{"formula": "monoclinic AsSBr", "sg": "P2₁/c", "xc": "r2SCAN+rVV10", "volume per atom [Å³ per atom]": 26.0}
{"formula": "cubic Lu₂ZnO₄", "sg": "Fd3̄m", "xc": "DFT-r2SCAN", "E_hull [meV per atom]": 140, "cohesive energy [eV per atom]": 6.16, "D_calc [g/cm3]": 8.48}
{"formula": "monoclinic K₂MgNp₂S₆", "sg": "C2/m", "xc": "r2SCAN+rVV10", "average Bader charge of K [e]": 0.82, "average Bader charge of Mg [e]": 1.71, "average Bader charge of Np [e]": 2.05, "average Bader charge of S [e]": -1.24}
{"formula": "La2AlTe", "sg": "Cmcm", "xc": "r2SCAN+rVV10", "number of electrons in occupied 5d states per La atom": 2.1, "E_F-referenced center of mass of the occupied La 5d partial DOS [eV]": -2.01, "number of electrons in occupied 4f states per La atom": 0.1, "E_F-referenced center of mass of the occupied La 4f partial DOS [eV]": -1.74, "number of electrons in occupied 3p states per Al atom": 2.3, "E_F-referenced center of mass of the occupied Al 3p partial DOS [eV]": -1.27}
{"formula": "monoclinic Sc₂AgSn₃", "sg": "C2/c", "xc": "DFT-r2SCAN", "interband imaginary permittivity ε″ at 3 eV": 16, "interband imaginary permittivity ε″ at 5 eV": 7.5}
{"formula": "orthorhombic CeIn₂WO₈", "sg": "Cmmm", "xc": "DFT-r2SCAN", "number of electrons in occupied 5p states per In atom": 0.7, "band center ε_5p − E_VBM of occupied In states [eV]": -3.40, "number of electrons in occupied 5d states per W atom": 3.0, "band center ε_5d − E_VBM of occupied W states [eV]": -4.31, "number of electrons in occupied 2p states per O atom": 4.8, "band center ε_2p − E_VBM of occupied O states [eV]": -2.32}
{"formula": "tetragonal ScHfRuGa", "sg": "P4mm", "xc": "DFT-r2SCAN", "perceptual lightness L*": 78, "CIE 1976 a* coordinate": 1, "colour coordinate b*": 1, "chroma (C*_ab)": 2}
{"formula": "orthorhombic CaNi", "sg": "Cmcm", "xc": "DFT-r2SCAN", "interband imaginary permittivity ε″ at 0.5 eV": 28, "interband imaginary permittivity ε″ at 0.75 eV": 22, "interband imaginary permittivity ε″ at 1 eV": 20, "interband imaginary permittivity ε″ at 1.25 eV": 20, "interband imaginary permittivity ε″ at 1.5 eV": 17, "interband imaginary permittivity ε″ at 2 eV": 15}
{"formula": "monoclinic Ti₆C₃O₂", "sg": "C2/m", "xc": "DFT-r2SCAN", "EFG V_zz (O) [×10²¹ V/m²]": -0.61, "quadrupole asymmetry parameter for oxygen": 0.01, "absolute value of the nuclear quadrupole coupling constant of oxygen [MHz]": 0.375, "highest NQR transition frequency for O [MHz]": 0.113}
{"formula": "orthorhombic YCuGa₄", "sg": "Cmcm", "xc": "DFT-r2SCAN", "interband imaginary permittivity ε″ at 0.5 eV": 102, "interband imaginary permittivity ε″ at 0.75 eV": 82, "interband imaginary permittivity ε″ at 1 eV": 59, "interband imaginary permittivity ε″ at 1.25 eV": 44, "interband imaginary permittivity ε″ at 1.5 eV": 34, "interband imaginary permittivity ε″ at 2 eV": 29}
{"formula": "rhombohedral LaYTe₂", "sg": "R3m", "xc": "r2SCAN+rVV10", "perceptual lightness L*": 52, "CIE 1976 a* coordinate": 4, "colour coordinate b*": 4, "chroma (C*_ab)": 6}
{"formula": "monoclinic Eu₂Te₄O₁₁", "sg": "C2/c", "xc": "DFT-r2SCAN", "shortest Te–O bond length [Å]": 1.84, "shortest Eu–O bond length [Å]": 2.33}
{"formula": "monoclinic BiPS₄", "sg": "P2₁/c", "xc": "r2SCAN+rVV10", "stiffness matrix element C11 [GPa]": 26.3, "stiffness matrix element C12 [GPa]": 12.9, "stiffness matrix element C13 [GPa]": 20.6, "stiffness matrix element C22 [GPa]": 48.4, "stiffness matrix element C23 [GPa]": 9.5, "stiffness matrix element C33 [GPa]": 50.4}
{"formula": "hexagonal Zr₃NiIrAuAl₃", "sg": "P6̄", "case": "193Ir nuclear gamma resonance (NGR) spectrum", "xc": "DFT-r2SCAN", "δ_IS (Ir, rel. to Ir metal) [mm/s]": 2.08}
{"formula": "cubic TaW₂Mo", "sg": "F4̄3m", "xc": "DFT-r2SCAN", "interband imaginary permittivity ε″ at 0.5 eV": 39, "interband imaginary permittivity ε″ at 0.75 eV": 38, "interband imaginary permittivity ε″ at 1 eV": 31, "interband imaginary permittivity ε″ at 1.25 eV": 33, "interband imaginary permittivity ε″ at 1.5 eV": 32, "interband imaginary permittivity ε″ at 2 eV": 20}
{"formula": "NZP-type BaTi₄(PO₄)₆", "xc": "DFT-r2SCAN", "stiffness matrix element C11 [GPa]": 118, "stiffness matrix element C12 [GPa]": 9.5, "stiffness matrix element C13 [GPa]": 58.4, "stiffness matrix element C33 [GPa]": 192, "stiffness matrix element C44 [GPa]": 70.6, "stiffness matrix element C14 [GPa]": -10.3}
{"formula": "C13H13AgN2O2S", "sg": "P-1", "xc": "r2SCAN+rVV10", "bulk modulus K [GPa]": 14}
{"formula": "rhombohedral CdGa₄Sb₄Se", "sg": "R3m", "xc": "DFT-HSE06", "theoretical smallest direct gap [eV]": 0.80, "theoretical band-gap energy (incl. SOC) [eV]": 0.56, "theoretical smallest same-k valence-to-conduction gap with SOC [eV]": 0.56}
{"formula": "tetragonal BaLaMg₂Ni", "sg": "P4/mmm", "xc": "DFT-r2SCAN", "bulk modulus K [GPa]": 35}
{"formula": "monoclinic Sc₂HfTi₃N₆", "sg": "C2/m", "xc": "DFT-r2SCAN", "real relative permittivity (n² − k²) at 633 nm": -5.0, "imaginary part of the dielectric constant at a wavelength of 633 nm": 3.1}
{"formula": "monoclinic CaFeP₄O₁₂", "sg": "C2/c", "xc": "r2SCAN+U", "number of electrons in occupied 3d states per Fe atom": 6.2, "band center ε_3d − E_VBM of occupied Fe states [eV]": -3.09, "number of electrons in occupied 3p states per P atom": 1.1, "band center ε_3p − E_VBM of occupied P states [eV]": -7.36, "number of electrons in occupied 2p states per O atom": 5.0, "band center ε_2p − E_VBM of occupied O states [eV]": -4.73}
{"formula": "orthorhombic RbLaCl₄", "sg": "Pnma", "xc": "r2SCAN+rVV10", "enthalpy of formation [eV per atom]": -2.71}
{"formula": "LiSrInF6", "sg": "P312", "xc": "DFT-r2SCAN", "average Bader charge of Li [e]": 0.92, "average Bader charge of Sr [e]": 1.75, "average Bader charge of In [e]": 2.18, "average Bader charge of F [e]": -0.81}
{"formula": "orthorhombic LaY₃Sb₄", "sg": "Cmmm", "xc": "r2SCAN+rVV10", "average Bader charge of La [e]": 1.57, "average Bader charge of Y [e]": 1.75, "average Bader charge of Sb [e]": -1.70}
{"formula": "cubic Fe₄SnSb₁₂", "sg": "Im3̄", "xc": "DFT-r2SCAN", "density of states at the Fermi level [per eV per atom]": 0.26}
{"formula": "cubic LiMg₂Ag", "sg": "Fm3̄m", "xc": "DFT-r2SCAN", "density of states at the Fermi level [per eV per atom]": 0.32}
{"formula": "rhombohedral Cs₂LiInBr₆", "sg": "R3̄m", "xc": "r2SCAN+rVV10", "enthalpy of formation [eV per atom]": -1.64}
{"formula": "Mg2TiZn3", "sg": "P4/mmm", "xc": "DFT-r2SCAN", "theoretical E_gap [eV]": 0.00}
{"formula": "trigonal NaCeCdCl₆", "sg": "P3̄1c", "xc": "r2SCAN+U", "band center ε_3p − E_VBM of occupied Cl states [eV]": -2.92}
{"formula": "orthorhombic SrAl₂Ge₂", "sg": "Pnma", "xc": "DFT-r2SCAN", "number of electrons in occupied 3p states per Al atom": 2.0, "E_F-referenced center of mass of the occupied Al 3p partial DOS [eV]": -4.53, "number of electrons in occupied 4s states per Ge atom": 1.3, "E_F-referenced center of mass of the occupied Ge 4s partial DOS [eV]": -9.02, "number of electrons in occupied 4p states per Ge atom": 3.5, "E_F-referenced center of mass of the occupied Ge 4p partial DOS [eV]": -2.97}
{"formula": "rhombohedral V₃MoO₆", "sg": "R3", "xc": "r2SCAN+U", "electron effective mass for density of states calculations [mₑ]": 3.8, "300 K effective density of conduction-band states N_C [per cm³]": 1.8e+20, "E(next same-spin CB) − E(lowest CB) [eV]": 0.53, "hole eff. mass [mₑ]": 3.3, "DOS effective mass m*_DOS (holes) [mₑ]": 4.4, "effective density of states in the valence band at 300 K [per cm³]": 2.3e+20}
{"formula": "triclinic BaGa₂SiSe₆", "sg": "P1", "xc": "DFT-HSE06", "theoretical smallest direct gap [eV]": 3.21, "theoretical band-gap energy (incl. SOC) [eV]": 2.98, "measured": "BaGa2SiSe6 (alloy, R3): band gap 2.88 eV; BaGa2SiSe6 (trigonal, R3): band gap 2.88 eV"}